First-principles data

compound, space group, case, functional, result, measured
ZrSSe, P3m1, -, PBE+D3(BJ), elastic stiffness constant C33 47.47 GPa; elastic stiffness constant C44 13.30 GPa, -
rhombohedral ordered Mg0.5Zn0.5S0.5Se0.5, R3m, -, PBE, elastic stiffness constant C33 97.66 GPa; elastic stiffness constant C44 18.21 GPa, -
tetragonal ordered Rb0.5Na0.5TaO3, P4/mmm, on the lattice of KNaTa2O6, PBE, elastic stiffness constant C33 440.2 GPa; elastic stiffness constant C44 80.18 GPa; Hill-averaged Poisson ratio 0.260; longitudinal sound speed in the polycrystalline material 6.961 km/s; polycrystalline transverse sound velocity 3.963 km/s; ΘD (elastic) 560.1 K, -
Cd2SSe, R3m, -, PBEsol, elastic stiffness constant C33 89.90 GPa; elastic stiffness constant C44 13.96 GPa; Hill-averaged Poisson ratio 0.368; longitudinal sound speed in the polycrystalline material 3.866 km/s; polycrystalline transverse sound velocity 1.765 km/s; ΘD (elastic) 198.8 K, -
hexagonal AlBNAs, P-6m2, -, PBE+D3(BJ), elastic stiffness constant C33 37.13 GPa; elastic stiffness constant C44 8.60 GPa, -
trigonal GeSi2, P3m1, on the lattice of SnSi2, r2SCAN, elastic stiffness constant C33 112.8 GPa; elastic stiffness constant C44 48.71 GPa; Hill-averaged Poisson ratio 0.023; longitudinal sound speed in the polycrystalline material 6.069 km/s; polycrystalline transverse sound velocity 4.241 km/s; ΘD (elastic) 470.9 K, -
trigonal SiSSe, P3m1, -, LDA, elastic stiffness constant C33 33.31 GPa; elastic stiffness constant C44 11.34 GPa, -
trigonal ordered CuAl0.5Ga0.5O2, P-3m1, -, PBEsol, elastic stiffness constant C33 538.9 GPa; elastic stiffness constant C44 33.46 GPa, -
WZ GaAs, -, on the lattice of AlAs, PBEsol, elastic stiffness constant C33 146.7 GPa; elastic stiffness constant C44 34.21 GPa; Hill-averaged Poisson ratio 0.236; longitudinal sound speed in the polycrystalline material 4.810 km/s; polycrystalline transverse sound velocity 2.829 km/s; ΘD (elastic) 328.7 K, "unstrained GaAs (F-43m): longitudinal speed of sound 5150 m/s, transverse speed of sound 3.35 km/s (300 K), Debye temperature 363 K (single crystal, 300 K, calorimetric); unstrained GaAs (sphalerite, F-43m): Poisson's ratio 0.29"
calcite-type GaBO3, -, -, LDA, elastic stiffness constant C33 286.2 GPa; elastic stiffness constant C44 96.16 GPa; Hill-averaged Poisson ratio 0.276; longitudinal sound speed in the polycrystalline material 8.547 km/s; polycrystalline transverse sound velocity 4.752 km/s; ΘD (elastic) 775.4 K, -
wurtzite AlN, P63mc, -, PBEsol, elastic stiffness constant C33 356.6 GPa; elastic stiffness constant C44 112.0 GPa; Hill-averaged Poisson ratio 0.251; calculated Vickers hardness (empirical relation) 18.16 GPa; longitudinal sound speed in the polycrystalline material 10.54 km/s; polycrystalline transverse sound velocity 6.077 km/s, "C33 389 GPa (wurtzite, 298 K), C44 124.6 GPa (single crystal, 300 K), Poisson's ratio 0.238 (ceramic, hot pressed, 1% porosity), Knoop hardness 11.77 GPa (ceramic, 100 g load), longitudinal speed of sound 10400 m/s, or 10.4 km/s (single crystal, thickness extensional mode), transverse speed of sound 6333 m/s (wurtzite)"
rhombohedral CsGeI3, -, -, PBEsol, elastic stiffness constant C33 23.99 GPa; elastic stiffness constant C44 11.07 GPa; Hill-averaged Poisson ratio 0.247; longitudinal sound speed in the polycrystalline material 2.518 km/s; polycrystalline transverse sound velocity 1.459 km/s; ΘD (elastic) 141.1 K, -
WTaGe2Si2, P4/mmm, -, PBEsol, elastic stiffness constant C33 426.6 GPa; elastic stiffness constant C44 187.0 GPa; Hill-averaged Poisson ratio 0.185; longitudinal sound speed in the polycrystalline material 6.140 km/s; polycrystalline transverse sound velocity 3.815 km/s; ΘD (elastic) 512.0 K, -
trigonal NbSi5C6, P3m1, -, GFN1-xTB (tight binding), elastic stiffness constant C33 369.3 GPa; elastic stiffness constant C44 73.28 GPa; Hill-averaged Poisson ratio 0.268; longitudinal sound speed in the polycrystalline material 9.348 km/s; polycrystalline transverse sound velocity 5.266 km/s; ΘD (elastic) 768.1 K, -
tetragonal KGeI2Br, P4/mmm, -, AM05, elastic stiffness constant C33 51.39 GPa; elastic stiffness constant C44 7.81 GPa; Hill-averaged Poisson ratio 0.269; longitudinal sound speed in the polycrystalline material 3.092 km/s; polycrystalline transverse sound velocity 1.739 km/s; ΘD (elastic) 171.5 K, -
NaTaSO2, P4/mmm, -, LDA, elastic stiffness constant C33 276.4 GPa; elastic stiffness constant C44 49.39 GPa; Hill-averaged Poisson ratio 0.263; longitudinal sound speed in the polycrystalline material 6.876 km/s; polycrystalline transverse sound velocity 3.897 km/s; ΘD (elastic) 523.9 K, -
tetragonal SnZrBa2O6, P4/mmm, -, PBEsol, elastic stiffness constant C33 300.0 GPa; elastic stiffness constant C44 89.08 GPa; Hill-averaged Poisson ratio 0.248; longitudinal sound speed in the polycrystalline material 6.529 km/s; polycrystalline transverse sound velocity 3.779 km/s; ΘD (elastic) 514.3 K, -
hexagonal BN, P-6m2, -, LDA, elastic stiffness constant C33 36.34 GPa; elastic stiffness constant C44 7.23 GPa, -
hexagonal ordered Mg0.5Zn0.5O, P-6m2, -, PBE, elastic stiffness constant C33 190.1 GPa; elastic stiffness constant C44 81.88 GPa, -
tetragonal Pb2Th, P4/nmm, -, r2SCAN, elastic stiffness constant C33 103.7 GPa; elastic stiffness constant C44 2.77 GPa; Hill-averaged Poisson ratio 0.386, -
WC-type VN, -, -, PBEsol, elastic stiffness constant C33 952.2 GPa; elastic stiffness constant C44 296.7 GPa, -
TaMoSe4, P-6m2, -, rev-vdW-DF2, elastic stiffness constant C33 41.42 GPa; elastic stiffness constant C44 11.80 GPa; Hill-averaged Poisson ratio 0.257, -
trigonal ordered In0.25Ga0.75Te0.5Se0.5, P3m1, -, vdW-DF-cx, elastic stiffness constant C33 30.62 GPa; elastic stiffness constant C44 7.21 GPa, -
tetragonal In2HgS4, P-42m, -, PBE, elastic stiffness constant C33 41.08 GPa; elastic stiffness constant C44 21.49 GPa; Hill-averaged Poisson ratio 0.277; longitudinal sound speed in the polycrystalline material 3.298 km/s; polycrystalline transverse sound velocity 1.832 km/s; ΘD (elastic) 202.5 K, -